Computed values

BeMgZn2Te4 [P-42m] | r²SCAN+D3(BJ)-ATM | heat of formation -0.61 eV per atom
SrPdP [I41md], -1.5% uniaxial strain along [100] | HSE12 | density of states within about 0.2 eV of the Fermi energy 0.310 states/eV per atom | E(ε) − E(0) 1.483 meV/atom | uniaxial stress σ (positive in tension) -1.400 GPa
LaFe2Ge2 [I4/mmm] | r2SCAN (remark: without LO-TO splitting) | ω_max(Γ) 317 cm⁻¹
WNiP [P-62m] | HSE06 (remark: doubtful: it includes the strain energy of another functional's geometry) | heat of formation -0.38 eV per atom
LuCuO2 [P63/mmc] | r2SCAN | static relative permittivity 10.5
MgCdS2 [P4/mmm] | optB88-vdW | heat of formation -1.14 eV per atom
GaAlNSb [Cc] | TM | heat of formation -0.26 eV per atom
HgInPTe [R3m], +3% biaxial strain in the (10-10) plane, other dimensions held | PET-MAD-S 1.6 (machine-learned potential) | E(ε) − E(0) 20.21 meV/atom | average of the two in-plane principal stresses (tension taken as positive) 3.351 GPa
BaRh3Al2 [P6/mmm] | PBEsol | elastic tensor component C33 183.2 GPa | elastic tensor component C44 65.08 GPa | Drude plasma energy ħω_p averaged over directions 5.115 eV | Drude ħω_p (ab-plane component) 3.541 eV | ωp ∥ c 7.309 eV | bulk resistivity × MFP, directional mean 13.50 10⁻¹⁶ Ω m²
MgZn2O3 [I-4m2] | RS-DDH | computed E_gap 3.79 eV [experimental value: MgZn2O3 (alloy, P63mc): band gap 3.99 eV (film, optical transmission)]
W2HfSi2C5 [P3m1] | r2SCAN | a 3.196 Å | c 14.07 Å | crystal density 8.838 g cm⁻³ | average nearest-neighbour interatomic distance 1.960 Å
TiAlSi [P-62m] | SG4 | heat of formation -0.52 eV per atom
Cu2HfP2 [P-3m1] | PBEsol | heat of formation -0.67 eV per atom
V3Mo2 [Fmmm] | r²SCAN+SOC | density of states within about 0.4 eV of the Fermi energy 1.029 states/eV per atom
B2 NiMn [Pm-3m], +4.5% uniaxial strain along [111], other dimensions held | r²SCAN+rVV10 | density of states within about 0.2 eV of the Fermi energy 0.508 states/eV per atom | average electron speed at the Fermi level 4.341 10⁵ m/s | spin polarization P close to the Fermi level -36.87 % | max. atomic spin moment ms 3.909 μB | E(ε) − E(0) 22.94 meV/atom | uniaxial stress σ (positive in tension) 12.47 GPa
CdHg2Zn2Se5 [R3m], +3.6% biaxial strain in the (0001) plane | PET-OMAD-S (machine-learned potential) | frequency of the lowest Γ-point optical mode (negative values denote imaginary frequencies) 19.30 cm⁻¹
ZnIn4N4S [R3m] | BEEF-vdW | atomic volume 17.1 Å3/atom
HfZrSi2O8 [I-4], +2.4% biaxial strain in the (001) plane | WC | computed E_gap 3.99 eV
MnCu8 [I4/mmm] | PBEsol (remark: not the ground state) | bulk modulus 158 GPa
InAl2GaP2Bi2 [Amm2] | PET-OMat-S (machine-learned potential) | Voigt–Reuss–Hill shear modulus 24.17 GPa | Hill Young's modulus EH 62.16 GPa | highest Γ-point phonon frequency of the simulation cell 360.8 cm⁻¹ | excess enthalpy over a mechanical mixture of Amm2 InGa3P2Bi2 and Amm2 InAl3P2Bi2 0.523 meV/atom | ν (Hill average) 0.286 | polycrystalline P-wave velocity 3.893 km s⁻¹
skutterudite cobalt triantimonide | PET-MAD-S 1.6 (machine-learned potential) | orientation-averaged phonon thermal conductivity at 300 K 11.78 W/mK | isotopically pure lattice thermal conductivity κ_pure at 300 K, averaged over x, y and z 11.89 W/mK [experimental value: thermal conductivity 5 W/(m K) (skutterudite, 300 K)]
rubidium hexachlorotitanate(IV) [P-3m1] | LAK (remark: doubtful: it includes the strain energy of another functional's geometry) | heat of formation -2.18 eV per atom [experimental value: Rb2TiCl6 (Fm-3m): formation enthalpy -1778 kJ/mol (powder, 298.15 K, National Bureau of Standards evaluation of solution calorimetry and decomposition pressures)]
SrAgAuAl3 [P63/mmc] | PBEsol+D3(BJ) | density of states within about 0.4 eV of the Fermi energy 0.312 states/eV per atom
Cu3In2Ge [P6/mmm] | PBEsol | heat of formation 0.05 eV per atom